Calculated properties

Q: What does hybrid DFT (HSE06) give for Lu6Se5 [C2/m] (ε_biax = -0.8% in the (001) plane)?
A: The computed VBM–CBM gap is 0.0 eV.

Q: What does DFT-PBEsol give for AlNbCN [P4/mmm]?
A: The mean density of states in a window of roughly ±0.4 eV centred on EF is 0.256 states/eV per atom.

Task: estimate the PET-OMat-S (machine-learned potential) result for Zn4S3Te [Pm] (remark: without LO-TO splitting).
Answer: highest optical phonon frequency at Γ 303 1/cm

Task: estimate the hybrid DFT (HSE06) result for Na2IrF6 [P-31m] (ε_biax = +0.5% in the (0001) plane).
Answer: net magnetic moment μ 0.1 Bohr magnetons per atom

Task: estimate the MS-B86bl result for Zr2Al3 [Fdd2] (ε_biax = -1% in the (001) plane).
Answer: V/N 19 Å³/atom

Task: estimate the SOGGA result for C6GeSi5 [P3m1].
Answer: V/N 11 Å³/atom

Q: What does HISS give for Ni2Pd2SbAs [P4mm]?
A: The mean density of states in a window of roughly ±0.2 eV centred on EF is 0.504 states/eV per atom.

Task: estimate the hybrid DFT (HSE06) result for CoLi7 [Fm-3m] (remark: not the ground state; doubtful).
Answer: incompressibility 18 GPa

Task: estimate the hybrid DFT (HSE06) result for VN [I4_1md].
Answer: computed min. direct gap 0.625 eV

Measurements on unstrained BaCu2SiSe4 (P3221) find a band gap of 2.62 eV (powder).
Q: What does PBEsol+D3 give for BaCu2SiSe4 [I222] (under uniaxial strain of +1.6% in the [100] direction, other dimensions fixed)?
A: The computed min. direct gap is 1.091 eV.

Q: What does hybrid DFT (HSE06) give for Mg2V3O8 [C2/m] (ε_biax = -3% in the (001) plane)?
A: The computed VBM–CBM gap is 2.0 eV.

Task: estimate the hybrid DFT (HSE06) result for HfMn2P2 [I4/mmm] (remark: without LO-TO splitting).
Answer: highest optical phonon frequency at Γ 477 1/cm